DFT results

With DFT-PBEsol, we obtain for AlAsGa2Sb2 (space group I-4m2) (uniaxial [110] strain of -2%) a mean atomic volume of 21.1 Å^3/atom. With DFT-r2SCAN, we obtain for AsCo4Ge3La2 (space group Amm2) (in the unit cell of La2Co4Sb3As) a lowest zone-centre optic mode frequency (negative when imaginary) of 58.44 cm^-1. Calculations on Au4CuY (space group R3m) with HSEsol yield a computed band gap Eg of 0.00 eV. With SevenNet-0 (machine-learned potential), we obtain for GeS2 (space group I-42d) a ΔEf of -0.32 eV atom⁻¹. In the lab, GeS2 (phase not stated) shows a formation enthalpy of -125.4 kJ/mol (298 K). With GLLB-SC, we obtain for HfS2Se4Zr2 (space group P3m1) (ε_biax = +1.5% in the (0001) plane, all other strains zero) a computed band gap Eg of 1.34 eV. With TASK, we obtain for AgLiO4Sr2 (space group P4/mmm) (uniaxial [001] strain of -1.5%) a computed band gap Eg of 1.42 eV. With BEEF-vdW, we obtain for PW (space group I41md) (remark: without LO-TO splitting) a highest optical phonon frequency at Γ of 440 cm^-1. With r2SCAN+SOC, we obtain for C15 Co2Nb (uniaxial [111] strain of +1%) an electronic DOS in a window of about ±0.2 eV centered on the Fermi energy of 1.484 states/eV per atom, a strain energy of 1.381 meV per atom and a σ_uniaxial (tensile > 0) of 3.471 GPa. With GFN1-xTB (tight binding), we obtain for Se2Zr (space group P21/m) (remark: doubtful: it relaxed to a cell whose proportions differ from the given one's by over 8%) a computed band gap Eg of 0.60 eV. In the lab, Se2Zr (1T, P-3m1) shows a band gap of 1.1 eV. Calculations on CaNiAsN (space group P4/nmm) with DFT (LDA) yield an electronic DOS in a window of about ±0.2 eV centered on the Fermi energy of 0.412 states/eV per atom. Calculations on Cs3FO4S (space group P-43m) with vdW-DF3-opt2 yield a mean atomic volume of 22.7 Å^3/atom. Calculations on Mg2LaZn2 (space group I4/mmm) (-1% biaxial strain in the (110) plane) with DFT-r2SCAN yield a lowest zone-centre optic mode frequency (negative when imaginary) of 96.98 cm^-1. Calculations on K2Mg2PBi (space group P4mm) with DFT-r2SCAN yield a lowest zone-centre optic mode frequency (negative when imaginary) of 80.35 cm^-1, a Tr(κL)/3 at 300 K of 2.352 W/m-K, a 300 K lattice thermal conductivity (LTC) transverse to the c axis of 2.974 W/m-K, a κph ∥ c at 300 K of 1.108 W/m-K and a κl,avg (300 K, no isotope scattering) of 2.369 W/m-K. With DFT-HSE06, we obtain for Ni2O4Si spinel ((110) biaxial strain, ε = -1.6%) a mean atomic volume of 9.1 Å^3/atom. Measurements on unstrained Ni2O4Si (Fd-3m) find a volume of 9.30 Å³/atom (293 K, diffraction). With DFT-r2SCAN, we obtain for elpasolite AlH6LiNa2 a density of 1.474 g/cc, an avg. NN distance rNN of 1.923 Å, an a of 7.290 Å and an average distance d_avg from Na to the 12 nearest atoms of 2.579 Å. Experiment gives it a density of 1.405 g/cm³ and a = 7.406 Å (cubic elpasolite, powder, synchrotron XRD). Calculations on ordered LiCl0.5Br0.5 (space group R-3m) with DFT-HSE06 yield a computed band gap Eg of 6.36 eV. With DFT-HSE06, we obtain for HfIr6Pt3Zr2 (space group C2/m) a bulk modulus B of 289 GPa. Calculations on Cu2MnSe4Si (space group I-42m) with LC-ωPBE yield a bulk modulus B of 74 GPa. With DFT-HSE06, we obtain for ordered Mg0.5Zn0.5In2O4 (space group R3m) a computed band gap Eg of 2.83 eV. With SevenNet-l3i5 (machine-learned potential), we obtain for ordered HgS0.25Se0.5Te0.25 (space group Cmmm) a mean atomic volume of 24.9 Å^3/atom. Calculations on 15R-ZnS (space group R3m) (+1.6% biaxial strain in the (0001) plane, other dimensions held) with DFT-PBEsol yield a lowest zone-centre optic mode frequency (negative when imaginary) of 49.02 cm^-1, a mean clamped-ion dielectric constant of 6.046, a direction-averaged n(0) of 2.459 and a birefringence Δn (ne − no) of 0.004. Experimentally, unstrained ZnS (phase not stated) has an electronic permittivity of 5.13. Experimentally, unstrained ZnS (wurtzite, P63mc) has a size of the birefringence of 0.02. Experimentally, unstrained ZnS (zincblende, F-43m) has a refractive index of 2.4 (300 K). With DFT-PBEsol, we obtain for AlCuNiW (space group F-43m) a mean atomic volume of 12.9 Å^3/atom. Calculations on ordered Mg0.5Hg0.5Se (space group I-42d) (ε = +2% along [001], all other strain components zero) with GLLB-SC yield a computed band gap Eg of 1.81 eV. With DFT-r2SCAN, we obtain for AlPt (space group P4/nmm) a ΔEf of -1.01 eV atom⁻¹. In the lab, AlPt (P213) shows a formation enthalpy of -199.9 kJ/mol (quoted from the de Boer and Pretorius compilations).